First-principles data

formula & space group & case & functional & remark & atomic volume [Å³/atom] & experiment \\
\hline
chalcostibite CuSbS2 & - & -2.4% biaxial strain in the (001) plane & r2SCAN+D3(BJ)-ATM & - & 20.0 & unstrained CuSbS2 (Pnma): volume 20.69 Å³/atom (diffraction) \\
Mg5S4Te & I-4m2 & -2% biaxial strain in the (001) plane & r2SCAN+D3(BJ)-ATM & - & 24.0 & - \\
aluminum niobium oxide (AlNbO4) & #119 & - & MACE-MPA-0 (machine-learned potential) & - & 12.0 & - \\
Cu2Sn3 intermetallic & #164 & - & PBEsol+D3(BJ) & - & 19.7 & - \\
CuAsN2 & #122 & - & HSE & - & 11.1 & - \\
TiNiCuAl intermetallic & #186 & - & HSE & - & 13.5 & - \\
half-Heusler PtYbSb & - & - & r²SCAN & - & 23.6 & - \\
rubidium silver iodide (Rb3AgI4) & #65 & - & PET-OMat-S (machine-learned potential) & - & 50.0 & - \\
tungsten aluminum nitride (W5AlN6) & #156 & - & GGA-PBEsol & - & 11.4 & - \\
Zr2TiCu & P4/mmm & - & SevenNet-0 (machine-learned potential) & doubtful: it relaxed to a cell whose proportions differ from the given one's by over 8% & 19.2 & - \\
vacancy-ordered double perovskite SnRb2Br6 & #225 & - & PET-MAD-S 1.6 (machine-learned potential) & - & 34.3 & - \\
KZnSb & P-6m2 & - & r²SCAN & - & 31.6 & KZnSb (P63/mmc): volume 31.24 Å³/atom (diffraction) \\
CsMgAgS2 & Cmme & +3% biaxial strain in the (010) plane & r2SCAN+D3(BJ)-ATM+SOC & - & 28.0 & - \\
sodium yttrium indium chloride (NaYIn2Cl6) & #146 & - & r²SCAN & - & 29.6 & - \\
scandium titanium ruthenium nitride (ScTi2RuN) & #140 & - & r²SCAN & - & 14.3 & - \\
Y2CuO2 & I4/mmm & - & GGA-PBEsol & - & 17.2 & - \\